First-principles data

crystal & symmetry & case & method & remark & CBM depth below vacuum [eV] & experimental value \\
\hline
AlO$_6$ScY$_2$ & #187 & (11-20) facet, film thickness 3.5 Å & LAK & - & 2.27 & - \\
monoclinic Ba$_2$BiO$_6$Ta & - & (010) facet, film thickness 9.0 Å & PBEsol & - & 3.58 & - \\
rock-salt ZnO & Fm-3m & (001) surface, 19.2 Å film & PW91 & - & 4.26 & ZnO (P63mc): electron affinity = 4.2 eV \\
Mo$_2$S$_3$Se & #6 & two-dimensional structure, 4 layers thick & SCAN & doubtful & 5.86 & - \\
Sc3InAlN5 & Imm2 & (010) surface, 4.5 Å film & vdW-DF & - & 2.63 & - \\
wurtzite mercury(II) selenide & - & (11-20) facet, film thickness 8.7 Å & PBE & - & 4.64 & - \\
zinc-blende SiGe & F-43m & (110) surface, 5.9 Å film, hydrogen-capped & r²SCAN & - & 3.06 & - \\
MgSnN2 & P3m1 & (11-20) surface, 3.4 Å film & LAK & - & 4.17 & - \\
S$_3$SeSn$_2$ & #8 & two-dimensional structure, 4 layers thick & r²SCAN+D3(BJ) & doubtful & 5.10 & - \\
aluminium nitride & - & (10-10) facet, film thickness 13.5 Å & PBEsol & - & 3.02 & AlN (wurtzite, P63mc): electron affinity = 1.9 eV (298 K) \\
Ga2AlAs3 & Imm2 & (100) surface, 6.0 Å film & PBEsol & - & 4.96 & - \\
CdPbSTe & #160 & (11-20) facet, film thickness 8.4 Å & TPSS & - & 3.56 & - \\
AlAs$_2$Ga$_2$Sb & #31 & (100) facet, film thickness 8.2 Å & vdW-DF-C09 & - & 3.98 & - \\
GaInSe$_2$ & #156 & two-dimensional structure, 2 layers thick & PBE+D3 & - & 4.64 & - \\
alpha-quartz SiO2 & P3221 & (0001) surface, 7.3 Å film & HSE06@PBE & - & 4.34 & SiO2 (amorphous): electron affinity = 0.9 eV (300 K, approximate) \\
Al2GaP2As & P3m1 & (11-20) surface, 7.8 Å film & r²SCAN & - & 4.17 & - \\
Sc3InN4 & R-3m & (11-20) surface, 6.4 Å film & PBE & - & 2.71 & - \\
SSeW & #164 & two-dimensional structure, 3 layers thick & LDA & doubtful & 3.86 & - \\
cadmium orthosilicate & #55 & (010) facet, film thickness 4.9 Å & PBE & - & 4.35 & - \\
chalcopyrite CdGeP2 & I-42d & (110) surface, 8.1 Å film & PBE & - & 4.43 & CdGeP2 (chalcopyrite, I-42d): electron affinity = 3.98 eV \\
hafnium nitride bromide & #59 & two-dimensional structure, 2 layers thick & optB88-vdW & - & 4.10 & - \\
ε-InSe & P-6m2 & sheet, 2 layers & PBE+D3(BJ) & - & 4.60 & InSe (layered, R3m): electron affinity = 4.45 eV (few layers) \\
BiSbSeTe$_2$ & #160 & two-dimensional structure, 2 layers thick & rSCAN & doubtful & 4.47 & - \\
SnSiO4 & Cmmm & (010) surface, 13.0 Å film & r²SCAN & - & 5.31 & - \\
cubic lanthanum(III) hydride & - & (110) facet, film thickness 7.9 Å & PBE & - & 1.88 & - \\
Hg$_2$MgS$_2$Se & #156 & (11-20) facet, film thickness 4.3 Å & PBE & - & 3.78 & - \\
Al$_2$As$_3$Ga & #44 & (100) facet, film thickness 8.0 Å & PBEsol & - & 4.25 & - \\
Ge$_2$Sc$_2$Se$_5$ & #164 & two-dimensional structure, 1 monolayer & LDA & - & 5.19 & - \\
IPZn$_2$ & #156 & (11-20) facet, film thickness 8.1 Å & revPBE+D3 & - & 3.23 & - \\
S$_4$TeZn$_5$ & #119 & (100) facet, film thickness 3.9 Å & r²SCAN+D3(BJ) & doubtful: the cells may differ in a second way, such as a distortion that only some of them made, so their differences needn't come from the stated change & 2.93 & - \\
CuPt-ordered GaInSb$_2$ & - & (11-20) facet, film thickness 8.9 Å & PBE+D3(BJ) & - & 3.87 & - \\
GeSi$_3$Sn$_2$ & #44 & (100) facet, d$_{slab}$ = 8.2 Å, hydrogen termination & r²SCAN & - & 3.71 & - \\